r2SCAN0 run on HfZr2TiO8 (P-42m, #111), at 2.5 GPa finished: calculated minimum direct energy gap = 6.249 eV
GW (G₀W₀@PBE) run on SnPb3O4 (I4mm, #107) finished: calculated minimum direct energy gap = 2.278 eV
AM05 run on SiGe (Pmma, #51) finished: calculated minimum direct energy gap = 0.397 eV
HSE run on SnSb2O6 (R3, #146) finished: calculated minimum direct energy gap = 3.159 eV
HSE run on AuCo4InS8 (F-43m, #216), at 4 GPa finished: calculated minimum direct energy gap = 1.995 eV
GLLB-SC run on GeSb2Te4, sheet finished: calculated minimum direct energy gap = 0.856 eV
HSEsol run on B20 RuSi (remark: doubtful: the step to a band edge, which was taken from another method's bands, may not hold here) finished: calculated minimum direct energy gap = 0.709 eV [experimental value: band gap = 0.26 eV (electrical transport)]
HSE run on SnC2O6 (C222, #21) finished: calculated minimum direct energy gap = 4.230 eV
HSE run on SnSSe, sheet, on the lattice of TiSSe finished: calculated minimum direct energy gap = 2.024 eV
PBEsol+D3 run on Zn2HgSeTe2 (I-4m2) finished: calculated minimum direct energy gap = 0.369 eV
HSE run on BaSrFeH6 (F-43m, #216), on the lattice of BaCaFeH6 finished: calculated minimum direct energy gap = 3.338 eV
PBE+D3 run on K2Si2O5 (I41/a, #88), -2% biaxial strain in the (110) plane finished: calculated minimum direct energy gap = 4.642 eV
LDA run on CaInNH2 (P-6m2, #187), at 2 GPa finished: calculated minimum direct energy gap = 0.592 eV
GGA-PBEsol run on ceria (CeO2) (Fm-3m), +3% shear strain between [110] and [001] finished: calculated minimum direct energy gap = 1.988 eV [experimental value: unstrained CeO2 (cubic fluorite, Fm-3m): smallest direct gap = 3.27 eV (powder, UV-vis absorption)]
GLLB-SC run on beta-LiGaO2 finished: calculated minimum direct energy gap = 6.059 eV [experimental value: band gap = 5.6 eV (powder, optical band gap)]
PBE0@PBE run on K2TaNbO6 (P4/mmm, #123) finished: calculated minimum direct energy gap = 4.585 eV
GGA-PBEsol run on 4H-ZnS (P63mc, #186), +1.5% biaxial strain in the (0001) plane, other dimensions held finished: calculated minimum direct energy gap = 1.989 eV [experimental value: unstrained ZnS (4H, P63mc): band gap = 3.85 eV]
HSE06@PBE run on GeSi2N4 (P21/m, #11), +2% biaxial strain in the (001) plane, other dimensions held finished: calculated minimum direct energy gap = 4.740 eV
r²SCAN run on beta-CuGaO2, -0.5% biaxial strain in the (100) plane finished: calculated minimum direct energy gap = 0.325 eV [experimental value: unstrained CuGaO2 (Pna21): band gap = 1.47 eV (powder, diffuse reflectance absorption edge)]
LDA run on V2O5 (Pmmn, #59), +2% uniaxial strain along [100] finished: calculated minimum direct energy gap = 1.675 eV [experimental value: unstrained V2O5 (Pmmn): smallest direct gap = 2.3 eV (powder, diffuse reflectance)]
GGA-PBE run on Na2LiScCl6 (Fm-3m, #225) finished: calculated minimum direct energy gap = 3.753 eV
HSE06@PBE run on AlBP2 (P-6m2) finished: calculated minimum direct energy gap = 1.583 eV
HSE06@PBE run on Sn2GeSiO8 (Pm, #6), -0.75% biaxial strain in the (001) plane finished: calculated minimum direct energy gap = 3.434 eV
PBEsol+D3(BJ) run on AgAlSSe (Cc, #9), +1.5% biaxial strain in the (010) plane finished: calculated minimum direct energy gap = 1.483 eV